PtIrGeSi (space group Pm) by PET-OMat-S (machine-learned potential) => isotropic shear modulus μ (Hill approximation) 72.86 GPa, VRH Young's modulus 192.1 GPa
monoclinic NaOH, +1.5% [010] uniaxial strain by hybrid DFT (HSE06) => theoretical Eg^dir 4.803 eV
ZrTi3Si4 (space group Pm) by PET-OMAD-S (machine-learned potential) => formation energy -0.88 eV atom⁻¹
CoNiSi2 (space group P4/mmm) by DFT-PBE => mean atomic volume 11.0 Å³/atom
Hf3Zr3Al6C10 (space group P3m1), at 2.5 GPa by DFT (r2SCAN) => electronic density of states near the Fermi level (within about 0.4 eV) 0.081 states/eV per atom
rutile GeO2 (space group P42/mnm), -1.6% uniaxial strain along [100] by HSE06@PBE => theoretical energy gap 3.01 eV; vs experiment: unstrained GeO2 (rutile, P42/mnm): band gap 4.6 eV (single crystal, spectroscopic ellipsometry)
La2FeAlO6 (space group R-3) by PBE+U => magnetic moment per atom 0.50 μB/atom
La4BiSb3 (space group Pm-3m) by PBE+D3(BJ) => mean atomic volume 34.3 Å³/atom
fcc Sn, -1.2% [111] uniaxial strain by DFT (LDA) (remark: doubtful: the k-mesh, or the interpolation on it, may be too coarse) => mean atomic volume 26.1 Å³/atom; vs experiment: unstrained Sn (I41/amd): volume 27.05 Å³/atom (diffraction)
BaCl2 (space group Pnma) by DFT (LDA) (remark: doubtful) => harmonic average of the effective mass of holes over crystal directions 1.070 m_0
K2AgAlCl6 (space group Fm-3m), (001) plane strained biaxially by +1.6% by DFT-PBE => harmonic average of the effective mass of holes over crystal directions 1.036 m_0, total energy per atom referenced to zero strain 1.587 meV atom⁻¹, mean biaxial stress (tension positive) 0.569 GPa
Ti2W2VN5 (space group I4mm) by PET-OMat-S (machine-learned potential) => formation energy -0.90 eV atom⁻¹
Ag3Ti5 (space group Amm2) by DFT-PBEsol => mean atomic volume 16.4 Å³/atom
tetragonal SrTiO3 (space group I4/mcm) by PET-MAD-S 1.6+D3(BJ) (machine-learned potential) => mean atomic volume 11.8 Å³/atom; vs experiment: volume 11.84 Å³/atom (diffraction)
RbCOF3 (space group P2_1/c) by DFT (r2SCAN) => isotropic shear modulus μ (Hill approximation) 6.15 GPa, VRH Young's modulus 16.61 GPa, Poisson's ratio from the Hill-averaged bulk and shear moduli 0.352, aggregate compressional wave velocity VP 2.969 km s⁻¹, aggregate shear-wave velocity VS 1.420 km s⁻¹
CdMgC2S6 (space group R-3), +1% biaxial strain in the (0001) plane, other dimensions held by DFT-PBE => harmonic average of the effective mass of holes over crystal directions 1.173 m_0, total energy per atom referenced to zero strain 1.508 meV atom⁻¹, mean biaxial stress (tension positive) 1.271 GPa